Al2 Ga2 N3 Sb1 (#6) / LDA / electronic density of states near the Fermi level (within about 0.2 eV) 0.104 states/eV per atom
Mn2Fe5Ni (Amm2) / MEAM (force field) / frequency of the lowest Γ-point optical mode (negative values denote imaginary frequencies) 97.91 cm^-1
As4 Ga3 In3 Sb2 (#156) / PET-OMat-S (machine-learned potential) / elastic tensor component C44 22.94 GPa
Cs1 H4 Li1 O5 S1 (#8), +1.5% biaxial strain in the (001) plane / LDA / calculated band gap 4.02 eV
W3MoS6Te2 (Pm), +1.5% biaxial strain in the (001) plane / PBE0@PBE / calculated band gap 1.73 eV
ordered AlAs0.5Sb0.5 (#160), +1% biaxial strain in the (0001) plane / PBEsol / elastic strain energy 2.020 meV atom⁻¹ / mean in-plane normal stress in the tension-positive convention 1.255 GPa
Ga1 P1 (#166) / PBE+D4 / energy difference ΔE with respect to the zincblende phase 136.9 meV atom⁻¹
orthorhombic MgSiN2 (Pna21) / PBE / total (electronic + ionic) dielectric constant 8.8 [measured: static permittivity 9.5 (powder)]
Hf1 S2 Ta1 Te2, sheet / r²SCAN+rVV10 / electron work function 4.68 eV
ordered Hf0.25Zr0.75O2 (#38), +1% biaxial strain in the (010) plane / r²SCAN / longest O–X distance (X = first-shell neighbor) 2.640 Å / perpendicular strain ε⊥ along the (010) normal -0.762 %
Mn7FeNi8 (Fmmm), +0.5% uniaxial strain along [100] / PBE / cell volume per atom 12.3 Å^3/atom
C1 Hf4 N3 (#65), +3% uniaxial strain along [100], other dimensions held / PBEsol / ⟨dNN⟩ 2.256 Å / shortest Hf nearest-neighbour distance 2.247 Å / longest Hf–X distance (X = first-shell neighbor) 2.316 Å
gamma-TiAl (P4/mmm) / PBE (remark: without LO-TO splitting) / highest Γ-point phonon frequency 297 cm^-1
Ta2N (R-3m) / LDA / cell volume per atom 13.0 Å^3/atom
Al1 Cu3 O6 Sc2 (#12) / LDA / calculated lowest direct bandgap 2.268 eV
L12 Cu3Al (Pm-3m) / PBE / cell volume per atom 12.6 Å^3/atom